First-principles data

At the HSE06@PBE level, Ca2N2Zn in I4/mmm shows a theoretical band gap of 1.82 eV. As measured, Ca2N2Zn (I4/mmm) has a band gap of 1.6 eV (crystalline Ca2N2Zn, powder).

According to OFR2, dicobalt carbide (Co2C) in Pnnm has a theoretical band gap of 0.00 eV.

According to HSE03+SOC, Nb3B4 in Immm has a theoretical band gap of 0.00 eV. Experiment gives it a band gap of 0 eV (metallic, no gap).

According to DFT (PBEsol), OsAl2 in I4/mmm has a theoretical band gap of 0.28 eV.